{"formula": "alpha-PbO2-type germanium oxide", "experiment": "GeO2 (rutile-type, P42/mnm): highest zone-centre phonon 873 cm⁻¹ (300 K, micro-Raman spectroscopy)", "xc": "DFT-r2SCAN", "remark": "without LO-TO splitting", "ω_max(Γ) [cm^-1]": 821}
{"formula": "MgZnMn2O6", "sg": "R3", "xc": "r2SCAN+U", "remark": "without LO-TO splitting", "ω_max(Γ) [cm^-1]": 684}
{"formula": "orthorhombic Ag2Bi2SeS3", "sg": "Imm2", "xc": "DFT-r2SCAN", "remark": "has imaginary modes; without LO-TO splitting", "ω_max(Γ) [cm^-1]": 211}
{"formula": "cubic VMo3", "sg": "Fm-3m", "xc": "DFT-r2SCAN", "remark": "without LO-TO splitting", "ω_max(Γ) [cm^-1]": 281}
{"formula": "rhombohedral MgGa2Se2S2", "sg": "R-3m", "xc": "r2SCAN+rVV10", "remark": "without LO-TO splitting", "ω_max(Γ) [cm^-1]": 461}
{"formula": "monoclinic BaSe2O5 (barium pyroselenite)", "sg": "P21/c", "xc": "DFT-r2SCAN", "remark": "without LO-TO splitting", "ω_max(Γ) [cm^-1]": 875}
{"formula": "tetragonal TiFe4Si3", "sg": "P4/mmm", "xc": "DFT-r2SCAN", "remark": "without LO-TO splitting", "ω_max(Γ) [cm^-1]": 494}
{"formula": "rhombohedral Ni2FeSbO6", "sg": "R3", "xc": "r2SCAN+U", "remark": "without LO-TO splitting", "ω_max(Γ) [cm^-1]": 699}
{"formula": "orthorhombic CaSF", "sg": "Cmce", "xc": "DFT-r2SCAN", "remark": "without LO-TO splitting", "ω_max(Γ) [cm^-1]": 510}
{"formula": "orthorhombic Ba2InP2", "sg": "Cmc21", "xc": "r2SCAN+rVV10", "remark": "has imaginary modes; without LO-TO splitting", "ω_max(Γ) [cm^-1]": 269}
{"formula": "trigonal TlAlMo2O8 (thallium aluminum molybdate)", "sg": "P-3m1", "xc": "DFT-r2SCAN", "remark": "has imaginary modes; without LO-TO splitting", "ω_max(Γ) [cm^-1]": 1013}
{"formula": "monoclinic FeCl2 (iron dichloride)", "sg": "C2/m", "xc": "r2SCAN+U+rVV10", "remark": "without LO-TO splitting", "ω_max(Γ) [cm^-1]": 269}
{"formula": "monoclinic Sr2Cu2US5", "sg": "C2/m", "xc": "DFT-r2SCAN", "remark": "without LO-TO splitting", "ω_max(Γ) [cm^-1]": 340}
{"formula": "Hg2CdS3", "sg": "Cc", "xc": "r2SCAN+rVV10", "remark": "without LO-TO splitting", "ω_max(Γ) [cm^-1]": 296}
{"formula": "orthorhombic BaAl4O7", "sg": "Pnma", "xc": "DFT-r2SCAN", "remark": "without LO-TO splitting", "ω_max(Γ) [cm^-1]": 974}
{"formula": "monoclinic Cd5(BO3)3Cl", "sg": "Cm", "xc": "DFT-r2SCAN", "remark": "without LO-TO splitting", "ω_max(Γ) [cm^-1]": 1329}
{"formula": "AgMnIn4S8", "sg": "R3m", "xc": "DFT-r2SCAN", "remark": "without LO-TO splitting", "ω_max(Γ) [cm^-1]": 357}
{"formula": "rhombohedral Sr3CaIrO6", "sg": "R-3c", "xc": "DFT-r2SCAN", "remark": "without LO-TO splitting", "ω_max(Γ) [cm^-1]": 614}
{"formula": "ErAl3C3", "sg": "P63/mmc", "xc": "DFT-r2SCAN", "remark": "without LO-TO splitting", "ω_max(Γ) [cm^-1]": 850}
{"formula": "InAsS4", "sg": "I-4", "xc": "r2SCAN+rVV10", "remark": "without LO-TO splitting", "ω_max(Γ) [cm^-1]": 411}
{"formula": "hexagonal Cs6CaS4", "sg": "P63mc", "xc": "r2SCAN+rVV10", "remark": "without LO-TO splitting", "ω_max(Γ) [cm^-1]": 264}
{"formula": "orthorhombic LiCrCl4", "sg": "Imma", "xc": "r2SCAN+U", "remark": "without LO-TO splitting", "ω_max(Γ) [cm^-1]": 386}
{"formula": "monoclinic CuMgP4O12", "sg": "C2/c", "xc": "DFT-r2SCAN", "remark": "without LO-TO splitting", "ω_max(Γ) [cm^-1]": 1330}
{"formula": "LaAgMgTe3", "sg": "P21/m", "xc": "r2SCAN+rVV10", "remark": "without LO-TO splitting", "ω_max(Γ) [cm^-1]": 207}